PBE+D3 gives hexagonal indium nitride ((0001) in-plane biaxial strain of +1.5%) a cell volume per atom of 16.3 Å3/atom. Experiment gives unstrained InN (P63mc) a volume of 15.39 Å³/atom (diffraction).
SevenNet-l3i5 (machine-learned potential) gives tetragonal Cu2HgHfS4 [I-42m] a bulk modulus of 61 GPa.
rev-vdW-DF2 gives SnI4 [P-43m] a calculated direct band gap of 0.601 eV. As measured, SnI4 (Pa-3) has an optical gap of 2.6 eV (film, UV-vis absorption).
DFT (PBE) predicts that trigonal GaAl2N3 [P3m1] ((10-10) in-plane biaxial strain of +1.5%) has a cell volume per atom of 11.3 Å3/atom.
PET-OMAD-S (machine-learned potential) gives GeTaCSn [P3m1] a C44 of 22.77 GPa, a Poisson's ratio (Voigt–Reuss–Hill average) of 0.386, an isotropic aggregate V_P of 4.009 km s⁻¹, a transverse sound velocity v_t of the polycrystalline aggregate of 1.729 km s⁻¹ and a Debye temperature (elastic) of 222.1 K.
DFT (PBE) gives trigonal ordered Al0.25Ga0.75N [P3m1] (-2.25% strain along [11-20], no Poisson relaxation) a calculated direct band gap of 2.480 eV. Experiment gives Al0.25Ga0.75N (alloy, P63mc) a band gap of 3.95 eV (film, 106 nm, 300 K, spectroscopic ellipsometry).
r2SCAN meta-GGA predicts that L10 CoPt (AFM stacking of FM (100) layers) has a calculated E_gap of 0.00 eV. In experiments on CoPt (phase not stated), the band gap is 0 eV (metallic, no gap).
SevenNet-0 (machine-learned potential) gives tetragonal ZrSn2GeO8 [I-4] a cell volume per atom of 11.3 Å3/atom.